Simulation summary

We ran GW (G₀W₀@PBE) on cubic potassium tantalate (KTaO₃) [Pm3̄m] and found that its computed lowest direct bandgap is 4.132 eV. In experiments on it, the smallest direct gap is 4.35 eV (single crystal, spectroscopic ellipsometry).
We ran PET-OMat-S (machine-learned potential) on monoclinic Ti₆CN₅ [C2/m] (+0.75% biaxial strain parallel to (100)) and found that its elastic strain energy is 1.748 meV per atom and its mean biaxial stress (tension positive) is 3.842 GPa.
We ran PET-MAD-S 1.6 (machine-learned potential) on TiNiSi2 [P4/mmm] (+0.8% uniaxial strain along [001]) and found that its elastic strain energy is 0.536 meV per atom and its uniaxial stress (tension positive) is 1.723 GPa.
When trigonal MnFe₂Co [P3m1] is calculated with MACE-MPA-0 (machine-learned potential), the bulk modulus B is 128 GPa.
We ran PBEsol on Tl3InGa2C3 [P-62m] and found that its lattice parameter along the a axis is 6.102 Å, its unit-cell parameter c is 5.211 Å, its density ρ is 8.928 g cm⁻³ and its mean NN distance is 2.386 Å.
We ran LDA on monoclinic KNaH₄N₂ [Pm] (at 4.5 GPa) (remark: doubtful: the cell isn't fully relaxed) and found that its m_e* is 0.39 mₑ.
We ran PBEsol on 3C-silicon carbide [F4̄3m] (+1% biaxial strain parallel to (001)) and found that its mean atomic volume is 10.5 Å³/atom. When unstrained SiC (F-43m) is measured, the volume is 10.35 Å³/atom (diffraction).
When trigonal WHf₃Se₂Te₆ [P3m1] is calculated with rev-vdW-DF2, the density ρ is 8.245 g cm⁻³, the mean NN distance is 2.792 Å, the lattice parameter along the a axis is 3.725 Å, the unit-cell parameter c is 27.54 Å and the ⟨d_NN⟩ (Hf site, 6-fold coordination) is 2.841 Å.